Q: What does r2SCAN give for hcp V [P63/mmc]?
A: The volume is 13.7 Å³/atom.
When V (Im-3m) is measured, the volume is 13.86 Å³/atom (diffraction).

Q: What does optB88-vdW give for VW3 [Cmmm] (+2.4% biaxial strain in the (010) plane)?
A: The density of states within about 0.2 eV of the Fermi level is 0.498 states/eV per atom, the mean Fermi velocity is 5.931 10⁵ m/s, the energy relative to the unstrained cell is 21.53 meV/atom and the mean in-plane stress, positive in tension is 9.195 GPa.

Task: estimate the PBEsol result for Rb3LiGe4 [Pnma].
Answer: density 3.667 g/cm³, mean distance to the nearest neighbour 2.948 Å, lattice constant a 7.866 Å, lattice constant b 9.943 Å, lattice constant c 12.83 Å and mean distance from the Rb site to its first shell of neighbours 3.907 Å

Q: What does PBE give for Al$_{2}$NP [Cm]?
A: The hole mass (harmonic mean over directions) is 0.456 m_e.

Task: estimate the r2SCAN result for NaVW2O8 [P2/c].
Answer: largest spin moment on one atom 1.790 μB

Task: estimate the MACE-MPA-0 (machine-learned potential) result for LuGaAl2O6 [R3].
Answer: shear modulus (Hill average) 90.91 GPa, Young's modulus (Hill average) 235.3 GPa, elastic constant C11 344.8 GPa, elastic constant C12 156.9 GPa, elastic constant C13 105.2 GPa and elastic constant C33 302.0 GPa

Task: estimate the PET-OMat-S (machine-learned potential) result for baddeleyite-type O$_{2}$Ti [P2$_{1}$/c].
Answer: volume 10.0 Å³/atom
Measurements on O2Ti (P21/c) find a volume of 8.68 Å³/atom (diffraction).

Q: What does HSE03 give for rock-salt SSr (+1% uniaxial strain along [001])?
A: The theoretical band gap is 3.24 eV.
Experimentally, unstrained SSr (Fm-3m) has a band gap of 4.1 eV.

Task: estimate the PBE result for Ca$_{4}$O$_{8}$PbSn [P2/m] (-3% biaxial strain in the (100) plane, other dimensions held) (remark: doubtful).
Answer: hole mass (harmonic mean over directions) 1.917 m_e

Task: estimate the MACE-MPA-0 (machine-learned potential) result for CoFe$_{7}$ [P-6m2].
Answer: volume 11.1 Å³/atom

Task: estimate the PW91 result for AgSbSeTe [P3m1] (-1% biaxial strain in the (0001) plane) (remark: doubtful: the gap is so narrow that the bands may be crossed or inverted).
Answer: theoretical band gap 0.13 eV

Q: What does PET-OMat-S (machine-learned potential) give for NRuTa [P4/nmm]?
A: The elastic constant C44 is 136.6 GPa, the Poisson's ratio (Hill average) is 0.262, the longitudinal speed of sound in a polycrystal is 6.097 km/s, the transverse speed of sound in a polycrystal is 3.462 km/s and the elastic Debye temperature is 498.1 K.

Q: What does PBE0@PBE give for Ag$_{2}$Li$_{7}$N$_{3}$ [R-3m]?
A: The theoretical band gap is 2.20 eV.

Task: estimate the SevenNet-0 (machine-learned potential) result for Ba2TiPbO6 [Amm2].
Answer: lowest optical phonon at the zone centre (negative if imaginary) 69.31 cm⁻¹

Q: What does GFN1-xTB (tight binding) give for Ga$_{3}$N$_{4}$Sc [Pm-3m]?
A: The longitudinal speed of sound in a polycrystal is 5.690 km/s, the transverse speed of sound in a polycrystal is 3.740 km/s and the elastic Debye temperature is 570.3 K.

Q: What does PBE+D3(BJ) give for GaNbSe$_{4}$ [P2/m] (+1.6% biaxial strain in the (100) plane)?
A: The longest distance from Ga to its first shell of neighbours is 2.774 Å and the strain normal to the (100) plane is -1.784 %.